{"formula": "Ir3AgCu2", "sg": "#156", "xc": "GGA-PBEsol", "atomic volume [Å^3/atom]": 13.7}
{"formula": "ordered In0.5Al0.5N", "sg": "#12", "xc": "PET-OMAD-S (machine-learned potential)", "atomic volume [Å^3/atom]": 10.5}
{"formula": "MgCN2", "sg": "R-3m", "case": "-1% biaxial strain in the (11-20) plane", "xc": "DFT-LDA", "atomic volume [Å^3/atom]": 10.3}
{"formula": "AgIn2AsSe2", "sg": "I-4m2", "xc": "r²SCAN", "atomic volume [Å^3/atom]": 28.2}
{"formula": "ScIn3AlN5", "sg": "Imm2", "case": "+1% biaxial strain in the (001) plane", "xc": "HSE", "atomic volume [Å^3/atom]": 14.2}
{"formula": "Hf3Si", "sg": "#82", "xc": "GGA-PBEsol", "atomic volume [Å^3/atom]": 19.3}
{"formula": "Sc2HfNiCu2Al3", "sg": "#46", "xc": "r²SCAN", "atomic volume [Å^3/atom]": 16.1}
{"formula": "PbHg4Se2Te3", "sg": "I-4m2", "xc": "r²SCAN", "atomic volume [Å^3/atom]": 35.2}
{"formula": "InN", "sg": "#216", "case": "at p = 10 GPa", "observed": "InN (P63mc) at ambient pressure: volume 15.39 Å³/atom (diffraction)", "xc": "vdW-DF-C09", "atomic volume [Å^3/atom]": 14.9}
{"formula": "Cs2LiLuI6", "sg": "I4/mmm", "xc": "HSE", "atomic volume [Å^3/atom]": 42.8}
{"formula": "BaRhO3", "sg": "#194", "xc": "vdW-DF2", "atomic volume [Å^3/atom]": 15.8}
{"formula": "AgYS2", "sg": "#160", "xc": "SCAN", "atomic volume [Å^3/atom]": 23.5}
{"formula": "Ta3In2Te6", "sg": "R32", "xc": "PET-MAD-S 1.6 (machine-learned potential)", "atomic volume [Å^3/atom]": 29.1}
{"formula": "ordered Hg0.25Cd0.75Se0.5Te0.5", "sg": "#156", "xc": "MS0", "atomic volume [Å^3/atom]": 31.8}
{"formula": "Hf3Zr3PdSb2", "sg": "P-62m", "case": "+4.5% biaxial strain in the (0001) plane", "xc": "PET-OMAD-S (machine-learned potential)", "atomic volume [Å^3/atom]": 21.9}
{"formula": "Cu6AuSn", "sg": "#187", "xc": "SevenNet-l3i5 (machine-learned potential)", "atomic volume [Å^3/atom]": 13.9}